First-principles data

Calculations on a germanium-for-indium substitution in rhombohedral InAlPAs (space group R3m, #160) (1/7 substitution) with LDA yield a substitution energy of 0.9 eV.

With r²SCAN, we obtain for rhombohedral Be2Pb2AsP3 (space group R3m, #160) a formation energy of 0.0 eV/atom.

With PBEsol, we obtain for the (001) surface of orthorhombic Hf3CN2 (space group Immm, #71) (film thickness 14.5 Å) a density of states within about 0.2 eV of the Fermi level of 0.335 states/eV per atom.

With PBEsol, we obtain for the (100) surface of tetragonal Mn2Sb (space group P4/nmm, #129) (film thickness 7.7 Å) (remark: not the ground state; doubtful: the cells may differ in a second way, such as a distortion that only some of them made, so their differences needn't come from the stated change) a net magnetic moment of 1.9 μB/atom.

With PBEsol, we obtain for Ge substituting for Sb in KNa4CuSb2 (space group R-3m) (1 in 8) a calculated widest gap near the Fermi level of 0.466 eV and a calculated gap between filled and empty levels of 0.000 eV.

Calculations on a freestanding sheet of rhombohedral VBr3 (space group R-3, #148) (2-layer slab) with rev-vdW-DF2 yield a net magnetic moment of 0.5 μB/atom.

Calculations on the (001) surface of monoclinic CuAl4 (space group C2/m, #12) (film thickness 11.9 Å) with PBE yield a surface energy of 1.0 J/m2.

Calculations on the (110) surface of L10 NiPt (film thickness 7.7 Å) with PBE yield a density of states within about 0.2 eV of the Fermi level of 1.653 states/eV per atom, a spin polarisation near the Fermi level of -53.61 % and a largest spin moment on one atom of 0.789 μB.

With r²SCAN, we obtain for Fe substituting for Ir in Sr3CdIrO6 (space group R-3c) (1 in 4) a net spin moment of the cell of 4.997 μB and a largest spin moment on one atom of 1.675 μB.

With PET-OMAD-S+D3(BJ) (machine-learned potential), we obtain for the (11-20) surface of trigonal Sc2InAlN4 (space group P3m1, #156) (film thickness 3.5 Å) a surface energy of 1.8 J/m2.

Calculations on the (010) surface of orthorhombic InGa2P2As (space group Imm2, #44) (film thickness 8.0 Å) with revTPSS yield an electron affinity of 4.1 eV.

With AM05, we obtain for a zinc-for-gallium substitution in L12 Fe3Ga (dopant: Zn, 25%) a density of states within about 0.4 eV of the Fermi level of 0.665 states/eV per atom, a spin polarisation near the Fermi level of -27.85 %, a net spin moment of the cell of 27.9 μB and a largest spin moment on one atom of 2.358 μB.

Calculations on neutral interstitial thallium in tetragonal TlI (space group I4/mmm, #139) (I-rich chemical potentials, 32 atoms per supercell, biaxial ε_∥ = +1% in (001)) with SevenNet-0 (machine-learned potential) yield a formation energy of 1.6 eV.

Calculations on MnP-type IrSi (space group Pnma, #62) with PBE (remark: doubtful: it includes the strain energy of another functional's geometry) yield a formation energy of -0.6 eV/atom. Experimentally, it has a formation enthalpy of -134 kJ/mol, or -0.694 eV/atom (298 K).

With PBEsol, we obtain for the (0001) surface of beta-Sn3N4 (film thickness 6.9 Å) (remark: doubtful: the cells may differ in a second way, such as a distortion that only some of them made, so their differences needn't come from the stated change) an electron affinity of 5.1 eV.

With SCAN, we obtain for a neutral phosphorus-on-arsenic antisite (site 3 of 3) in trigonal Ga4Al2P3As3 (space group P3m1, #156) (relative to the pure elements, supercell of 36 atoms) (remark: doubtful: it includes the strain energy of another functional's geometry) a formation energy of -0.2 eV.

Calculations on E-phase TiNiSi with PBE yield a density of states within about 0.4 eV of the Fermi level of 0.562 states/eV per atom.

Calculations on a neutral antimony-on-tin antisite in trigonal CdSnSb2 (space group P3m1, #156) (calculated in a cell of 36 atoms) with PBEsol yield a mean outward shift of the defect site's first shell of neighbours of 0.055 Å and a largest shift of a host atom of 0.103 Å.

With r²SCAN, we obtain for a cadmium-for-lithium substitution in monoclinic LiSrSbS3 (space group P2_1/c, #14) (1/4 substitution) (remark: doubtful: it includes the strain energy of another functional's geometry) a substitution energy of 2.3 eV.

With MACE-MPA-0 (machine-learned potential), we obtain for the (100) surface of PtCu2 (space group I4/mmm) (5.5 Å film) a surface energy of 1.5 J/m2.

Calculations on the neutral oxygen vacancy (next to 1 Cu and 3 Sc) in trigonal ScCu2AlO4 (space group P-3m1, #164) (relative to the pure elements, supercell of 32 atoms) with MACE-MPA-0 (machine-learned potential) yield a formation energy of 5.8 eV.

Calculations on the neutral germanium vacancy (next to 4 Si) in orthorhombic Ge2Si (space group F222, #22) (in-plane biaxial strain of -1%, (110) orientation (pseudocubic {100}), 30-atom simulation cell, Si-rich growth conditions) with BLYP (remark: doubtful: it includes the strain energy of another functional's geometry) yield a formation energy of 2.5 eV.

With PBE+D3(BJ), we obtain for a freestanding sheet of orthorhombic Sb2Se3 (space group Pnma, #62) (2-layer slab) a cleavage energy of 0.6 J/m2.

Calculations on GaSb with PET-OMat-S+D3(BJ) (machine-learned potential) yield a formation energy of -0.1 eV/atom. When it is measured, the formation enthalpy is -41.9 kJ/mol.

Calculations on the neutral nitrogen vacancy in tetragonal Hf2N2O (space group I4/mmm, #139) (relative to the pure elements, supercell of 25 atoms) with r²SCAN (remark: doubtful) yield a formation energy of 4.9 eV.

With PBE, we obtain for hexagonal TaWSe4 (space group P-6m2, #187) (at a (0001) biaxial strain of +0.5%) a density of states within about 0.4 eV of the Fermi level of 0.363 states/eV per atom.

With MACE-MPA-0 (machine-learned potential), we obtain for a neutral Cl vacancy in a sheet of AlCl3 (32-atom cell, Al-rich) a formation energy of 0.4 eV.

Calculations on the (110) surface of rock-salt ZrN (space group Fm-3m) (8.0 Å film) with LDA (remark: doubtful: it includes the strain energy of another functional's geometry) yield a surface energy of 3.2 J/m2.

Calculations on a neutral gallium-on-aluminum antisite in rhombohedral InGa2AlO6 (space group R3, #146) (relative to the pure elements, supercell of 40 atoms) with PBE yield a formation energy of 3.0 eV.

Calculations on a freestanding sheet of monoclinic Sb2OTe2 (space group C2/m, #12) (2-layer slab) with SevenNet-0+D3(BJ) (machine-learned potential) yield a cleavage energy of 0.5 J/m2.

With HSE06@PBE, we obtain for the (001) surface of thenardite (Na2SO4) (space group Fddd) (9.3 Å film) a calculated smallest direct gap of 6.570 eV.

With PBE, we obtain for Au substituting for Co in Co2Ag (space group P-3m1) (5.56% Au) a lattice constant a of 2.680 Å, a lattice constant c of 6.573 Å, a mean distance from the doped site to its 12 nearest neighbours of 2.740 Å and a change in volume per atom of 2.145 %.